First-principles data

[r²SCAN] La₂Sn (space group P6₃/mmc) (remark: without LO-TO splitting): highest Γ-point phonon frequency = 129 cm-1
[MACE-MPA-0 (machine-learned potential)] GaAl₂B₃N₆ (space group P3m1): ΔEf = -0.8 eV atom⁻¹
[PBE0@PBE] Tl3AsSe3 (space group R3m): theoretical band-gap energy = 1.9 eV [experimental value: band gap = 1.3 eV]
[PET-OMat-S (machine-learned potential)] Ag₂PdSn (space group Pmmn): bulk elastic modulus = 93 GPa
[rSCAN] In2GaAs3 (space group Cc) (remark: doubtful: it includes the strain energy of another functional's geometry): ΔEf = -0.4 eV atom⁻¹
[PBEsol] ReTeSe, 2D sheet: average nearest-neighbour interatomic distance = 2.592 Å, separation of the outermost nuclei along the surface normal = 3.979 Å, length of lattice vector a = 3.215 Å, lattice parameter b = 5.552 Å, average Re-site bond length (6 nearest neighbors) = 2.626 Å
[r²SCAN] BiSbO₂Te₂ (space group Cmmm), at 1.5 GPa: average volume per atom = 23 Å3/atom
[PET-OMat-S (machine-learned potential)] SiGe (space group P3m1): ΔEf = 0.0 eV atom⁻¹
[r²SCAN] Sr₅Co₂MoO₁₀ (space group I4/mmm): largest on-site spin moment = 2.570 Bohr magnetons
[PBEsol] W₃Ag (space group P2/m), +2% biaxial strain in the (010) plane: DOS within ~0.2 eV of EF = 0.707 states/eV per atom
[HSE06@PBE] Ca4PI5 (space group I4/mmm): theoretical direct gap Eg,dir = 2.994 eV
[PBE+D3(BJ)] WMoS₂Se₂ (space group Pm), -1.5% biaxial strain in the (001) plane: CBM effective mass = 0.53 m₀
[MACE-MPA-0 (machine-learned potential)] ScSbO₃ (space group R3̄) (remark: doubtful: it relaxed to a cell whose proportions differ from the given one's by over 8%): average volume per atom = 15 Å3/atom
[LDA] WReSe₄ (space group P6̄m2): DOS within ~0.2 eV of EF = 0.558 states/eV per atom
[rev-vdW-DF2] barium oxide (BaO) (space group P4/nmm), on the lattice of PbO (remark: without LO-TO splitting): highest Γ-point phonon frequency = 464 cm-1 [experimental value: unstrained BaO (Fm-3m): highest zone-centre phonon = 146 cm⁻¹ (infrared TO mode)]
[LDA] In₂Al₂NAs₃ (space group Pm): mass per unit volume = 5.254 g/cm³, average nearest-neighbour interatomic distance = 2.249 Å, length of lattice vector a = 5.413 Å, lattice parameter b = 3.801 Å, lattice parameter c = 8.023 Å, lattice angle β of the conventional cell = 90.72 °
[r²SCAN] WTi₃Si₃Ge (space group Pm), +2.4% biaxial strain in the (001) plane: DOS within ~0.2 eV of EF = 0.567 states/eV per atom, elastic strain energy = 10.35 meV/atom, mean biaxial stress (tension positive) = 3.683 GPa
[r²SCAN] Ti₂TaNbN₄ (space group R3m), +0.8% biaxial strain in the (0001) plane: average volume per atom = 10 Å3/atom
[r²SCAN] HfTiSi₂ (space group R3̄m): ΔEf = -0.5 eV atom⁻¹
[revPBE] TlBiSeTe (space group R3m): theoretical band-gap energy = 0.3 eV
[GFN1-xTB (tight binding)] Sn₃SiGe₄ (space group Cm), -1% biaxial strain in the (001) plane: elastic strain energy = 1.523 meV/atom, mean biaxial stress (tension positive) = -0.917 GPa
[PBE] Ti₃Ta₃Al₂C₄ (space group P3m1): average volume per atom = 13 Å3/atom
[r²SCAN] c-boron arsenide: average volume per atom = 14 Å3/atom [experimental value: volume = 13.63 Å³/atom (diffraction)]
[PBEsol] alpha-cesium chloride (space group Pm3̄m), -0.5% biaxial strain in the (111) plane: elastic strain energy = 0.177 meV/atom, mean biaxial stress (tension positive) = -0.166 GPa
[r2SCAN+rVV10] Ga₈Te₂Se₃S₃ (space group P3m1): average volume per atom = 25 Å3/atom
[PBEsol] MnCuAsBr (space group P3m1), at 4 GPa: length of lattice vector a = 3.559 Å, lattice parameter c = 6.271 Å, mass per unit volume = 6.597 g/cm³, average nearest-neighbour interatomic distance = 2.500 Å, average Cu-site bond length (7 nearest neighbors) = 2.608 Å
[PET-OMAD-S (machine-learned potential)] monoclinic LiYO₂, -3.6% uniaxial strain along [010], other dimensions held: elastic strain energy = 10.41 meV/atom, longitudinal stress in uniaxial tension (+) or compression (−) = -7.319 GPa
[optB88-vdW] Hf₂Ta₃V₂C₇ (space group R3m), +2.4% biaxial strain in the (0001) plane: DOS within ~0.4 eV of EF = 0.350 states/eV per atom
[PET-MAD-S 1.6 (machine-learned potential)] In₂AuSb₃ (space group P3̄m1): average volume per atom = 27 Å3/atom
[PBE] KAg2PS4 (space group I-42m): CBM effective mass = 0.24 m₀
[PBEsol] magnesium hafnate (MgHfO₃) (space group C2/m) (remark: doubtful): harmonic mean of the directional hole effective masses = 2.012 m₀
[PBEsol] BaCd₂P₂ (space group P3̄m1), +1% biaxial strain in the (11-20) plane, other dimensions held: harmonic mean of the directional hole effective masses = 0.134 m₀